{"compound": "GaAl4N2As3", "space_group": "I-4m2, #119", "system": "at 3 GPa", "method": "GGA-PBEsol", "cell volume per atom [A^3/atom]": 16.3}
{"compound": "AuTaBr6", "space_group": "R-3, #148", "method": "r²SCAN", "density [g cm⁻³]": 6.142, "mean NN distance [Å]": 2.565, "cell parameter a [Å]": 6.636, "c lattice constant [Å]": 18.23, "first-shell ⟨d⟩ at the Br site [Å]": 2.527}
{"compound": "ordered YSn0.75Si1.25", "space_group": "C2, #5", "method": "GGA-PBEsol", "theoretical band-gap energy [eV]": 0.00}
{"compound": "V5Ta", "space_group": "P-62m, #189", "method": "RPA@r²SCAN", "ΔE_f [eV/atom]": 0.28}
{"compound": "Mn2CoS2O4", "space_group": "Cm", "system": "-1.6% uniaxial strain along [010]", "method": "PBEsol+SOC", "theoretical band-gap energy [eV]": 0.00}
{"compound": "Ti2CoZn", "space_group": "P4/mmm, #123", "method": "rMS-RPBEl", "cell volume per atom [A^3/atom]": 14.2}
{"compound": "SbGaBr6", "space_group": "R-3, #148", "method": "GGA-PBEsol", "directional harmonic mean hole mass ⟨1/m_h*⟩⁻¹ [m_0]": 0.995}
{"compound": "Co5PdMn2", "space_group": "R3m, #160", "method": "GGA-PBEsol", "cell volume per atom [A^3/atom]": 11.0}
{"compound": "ErSeBr", "space_group": "Pmmn, #59", "method": "HSE06+D3(BJ)", "remark": "not the ground state", "net magnetization [μ_B/atom]": 1.00}
{"compound": "In2AgAu3Sn3", "space_group": "P3m1, #156", "system": "+4.5% shear strain between [11-20] and [0001]", "method": "HSE", "remark": "doubtful", "near-Fermi-level density of states (DOS, window half-width ≈ 0.2 eV) [states/eV per atom]": 0.268}
{"compound": "nickel ditelluride", "space_group": "Pa-3, #205", "system": "on the lattice of PdTe2", "method": "PET-MAD-S 1.6 (machine-learned potential)", "B_0 [GPa]": 34, "measured": "unstrained NiTe2 (P-3m1): bulk modulus = 53.3 GPa (synchrotron powder XRD at room temperature)"}
{"compound": "PZO", "space_group": "Amm2, #38", "system": "+1.5% shear strain between [100] and [010]", "method": "EV93", "theoretical band-gap energy [eV]": 3.12}
{"compound": "CoAl2SO8", "space_group": "Cmmm, #65", "method": "r²SCAN-L", "maximum local spin moment [μ_B]": 0.669}
{"compound": "Nb3C2", "space_group": "P4/mbm, #127", "method": "HSE", "cell volume per atom [A^3/atom]": 11.9}
{"compound": "TiInF6", "space_group": "R-3, #148", "method": "SevenNet-l3i5 (machine-learned potential)", "remark": "doubtful: it relaxed to a cell whose proportions differ from the given one's by over 8%; without LO-TO splitting", "maximum zone-center phonon frequency (no LO-TO splitting) [cm^-1]": 554}
{"compound": "ordered In0.5Ga0.25Al0.25Sb", "space_group": "Amm2, #38", "system": "+1% biaxial strain in the (001) plane, other dimensions held", "method": "r²SCAN", "remark": "without LO-TO splitting", "maximum zone-center phonon frequency (no LO-TO splitting) [cm^-1]": 296}
{"compound": "PtNiF2", "space_group": "R-3m", "system": "+1.2% biaxial strain in the (0001) plane", "method": "r²SCAN+rVV10", "cell parameter a [Å]": 2.781, "c lattice constant [Å]": 25.64, "density [g cm⁻³]": 8.462, "mean NN distance [Å]": 2.168, "minimum distance from F to its nearest neighbors [Å]": 1.964, "longest F–neighbour distance in the first coordination sphere [Å]": 1.964}
{"compound": "thallium gallium telluride", "space_group": "Ama2, #40", "method": "HSE", "electron band mass [m_0]": 0.48}
{"compound": "beta-gallium selenide", "method": "r²SCAN+D3(BJ)", "strong optical absorption onset E_onset at 10 μm⁻¹ [eV]": 3.143, "R(589 nm) [%]": 24.75, "real part of the complex refractive index at 589 nm": 2.979, "absorption index k at 589 nm": 0.050, "real part of the complex refractive index at 193 nm": 1.856, "absorption index k at 193 nm": 2.021, "measured": "GaSe (phase not stated): refractive index = 2.6 (mid-infrared)"}
{"compound": "Cu2ZnGeSTe3", "space_group": "Amm2", "method": "WC", "cell volume per atom [A^3/atom]": 25.2}
{"compound": "InGeTe3", "space_group": "R-3, #148", "system": "-1.5% biaxial strain in the (0001) plane", "method": "HSE06+D3", "cell parameter a [Å]": 7.012, "c lattice constant [Å]": 22.12, "density [g cm⁻³]": 6.032, "mean NN distance [Å]": 2.613, "minimum distance from Te to its nearest neighbors [Å]": 2.558, "longest Te–neighbour distance in the first coordination sphere [Å]": 2.558, "measured": "unstrained InGeTe3 (R-3): a = 7.086, c = 21.206 Å (single crystal, 293 K, single-crystal X-ray diffraction)"}
{"compound": "magnesium acetylide", "space_group": "P42/mnm, #136", "system": "+0.8% biaxial strain in the (001) plane", "method": "r²SCAN", "median optical transition energy [eV]": 7.110, "strain-induced change in total energy [meV atom⁻¹]": 1.088, "mean biaxial stress (tension positive) [GPa]": 1.753}
{"compound": "CaCoNiGe2", "space_group": "P42/mmc", "method": "WC", "near-Fermi-level density of states (DOS, window half-width ≈ 0.2 eV) [states/eV per atom]": 0.668, "near-E_F spin polarization [%]": -3.31, "maximum local spin moment [μ_B]": 0.570}
{"compound": "N3I", "space_group": "Cmc21", "system": "at 4 GPa", "method": "HSE06+D3", "theoretical band-gap energy [eV]": 2.48}
{"compound": "ZrCo5", "space_group": "F-43m, #216", "method": "mBEEF", "theoretical band-gap energy [eV]": 0.00}
{"compound": "Nb3PtS6Se2", "space_group": "P3m1, #156", "method": "rev-vdW-DF2", "near-Fermi-level density of states (DOS, window half-width ≈ 0.4 eV) [states/eV per atom]": 0.451}
{"compound": "Ti3Co3GeSi2", "space_group": "P-6, #174", "method": "LDA", "near-Fermi-level density of states (DOS, window half-width ≈ 0.2 eV) [states/eV per atom]": 0.785}
{"compound": "xenon difluoride", "space_group": "Fm-3m, #225", "method": "HSE06+D3(BJ)", "remark": "doubtful: a missing or small moment may come from starting with too little spin, or none", "near-Fermi-level density of states (DOS, window half-width ≈ 0.2 eV) [states/eV per atom]": 1.741, "mean Fermi speed [10⁵ m/s]": 2.096}
{"compound": "CoPdFe", "space_group": "Imm2, #44", "method": "MACE-MPA-0 (machine-learned potential)", "wavenumber of the lowest-lying optical phonon at the Brillouin zone centre (negative if imaginary) [cm^-1]": 137.8}
{"compound": "Pd2B", "space_group": "Pnnm, #58", "system": "at 4 GPa", "method": "GGA-PBEsol", "cell volume per atom [A^3/atom]": 12.2, "measured": "Pd2B (Pnnm) at ambient pressure: volume = 12.47 Å³/atom (diffraction)"}
{"compound": "C24H22N2O4", "space_group": "P-1, #2", "system": "at 1.5 GPa", "method": "HSE06+D3(BJ)", "remark": "without LO-TO splitting", "maximum zone-center phonon frequency (no LO-TO splitting) [cm^-1]": 3291}
{"compound": "Cd4SnS5", "space_group": "R-3m, #166", "method": "LDA", "cell volume per atom [A^3/atom]": 20.2}